When BiKO2 (R-3m) is calculated with PBE+D4, the V/N is 18 Å³/atom. Measurements on BiKO2 (C2/c) find a volume of 18.92 Å³/atom (diffraction).

When Ge9Si (R3m) ((0001) in-plane biaxial strain of -3.6%) is calculated with DFT-PBEsol, the V/N is 21 Å³/atom.

When PdCo (R-3m) is calculated with revPBE (remark: not the ground state), the V/N is 14 Å³/atom.

When LiNa2KO2 (I4mm) is calculated with MACE-MPA-0 (machine-learned potential), the V/N is 17 Å³/atom.

When B2 AlCo (Pm-3m) is calculated with DFT-PBEsol, the V/N is 11 Å³/atom.

When W2AlLiO8 (P2) is calculated with PET-OMAD-S (machine-learned potential), the V/N is 10 Å³/atom.

When PtZrP2Br2 (Pm) is calculated with rVV10, the V/N is 23 Å³/atom.

When Al4InP5 (R3m) is calculated with SevenNet-l3i5 (machine-learned potential), the V/N is 22 Å³/atom.

When Mo2WNbSe8 (P3m1) ((0001) in-plane biaxial strain of -2%) is calculated with PBE+D3(BJ), the V/N is 19 Å³/atom.

We ran GFN1-xTB (tight binding) on WSSe (P-3m1) and found that its V/N is 18 Å³/atom.

We ran DFT-PBE on VHfSe4 (R-3m) and found that its V/N is 22 Å³/atom.

We ran DFT-PBEsol on Hg6SSe4Te (P3m1) and found that its V/N is 29 Å³/atom.

When Al2InN2As (P3m1) is calculated with PET-OMat-S (machine-learned potential), the V/N is 16 Å³/atom.

We ran PET-MAD-S 1.6 (machine-learned potential) on SnSi2CGe2 (Cm) and found that its V/N is 19 Å³/atom.

When AuHgPbP2 (Cm) (-2.4% uniaxial strain along [001]) is calculated with DFT-PBEsol, the V/N is 22 Å³/atom.

We ran DFT-PBEsol on HfZrTiN3 (P3m1) and found that its V/N is 11 Å³/atom.

When face-centered cubic Mo is calculated with optB88-vdW, the V/N is 16 Å³/atom. In the lab, Mo (Im-3m) shows a volume of 15.59 Å³/atom (diffraction).

When AlGaIn4N6 (Cm) is calculated with GFN1-xTB (tight binding), the V/N is 16 Å³/atom.

When TlPt2S3 (P-3m1) ((0001) in-plane biaxial strain of +1.5%) is calculated with SevenNet-l3i5 (machine-learned potential), the V/N is 23 Å³/atom.

When Bi2PrO4I (P4/mmm) (+1% axial strain in the [100] direction) is calculated with DFT-PBEsol, the V/N is 19 Å³/atom. In experiments on unstrained Bi2PrO4I (P4/mmm), the volume is 18.94 Å³/atom (diffraction).

When Sn2CTe6 (C222) is calculated with DFT (r2SCAN), the V/N is 44 Å³/atom.

When Mo3Ti3C2N4 (P-3m1) is calculated with DFT (r2SCAN), the V/N is 10 Å³/atom.

When Zr3HfO8 (Cmmm) is calculated with DFT-PBEsol, the V/N is 13 Å³/atom.

We ran EAM (force field) on Fe2Ni3 (R-3m) (+1.5% biaxial strain in the (0001) plane) and found that its V/N is 11 Å³/atom.

When Pb5S4Se (C2/m) is calculated with DFT-PBE, the V/N is 28 Å³/atom.

We ran PET-OMAD-S (machine-learned potential) on cubic ZrBaO3 (+1.6% axial strain in the [111] direction) and found that its V/N is 15 Å³/atom. Experimentally, unstrained ZrBaO3 (Pm-3m) has a volume of 14.73 Å³/atom (diffraction).

When PbVO3 (P4mm) (+1.5% biaxial strain in the (001) plane) is calculated with DFT (r2SCAN), the V/N is 14 Å³/atom. In experiments on unstrained PbVO3 (P4mm), the volume is 13.53 Å³/atom (300 K, diffraction).

When rhombohedral LaOF is calculated with DFT-PBEsol, the V/N is 16 Å³/atom. In the lab, LaOF (R-3m) shows a volume of 15.96 Å³/atom (diffraction).

We ran PET-MAD-S 1.6 (machine-learned potential) on SnTiBa2O6 (P4/mmm) (+2% axial strain in the [001] direction) and found that its V/N is 14 Å³/atom.

When Al3Ag (Cmmm) (+0.8% axial strain in the [010] direction) is calculated with PET-OMAD-S (machine-learned potential), the V/N is 16 Å³/atom.

We ran DFT-PBEsol on zinc-blende TaC and found that its V/N is 14 Å³/atom. As measured, TaC (Fm-3m) has a volume of 11.04 Å³/atom (diffraction).

We ran WC on NbW2MoC4 (Pmm2) and found that its V/N is 11 Å³/atom.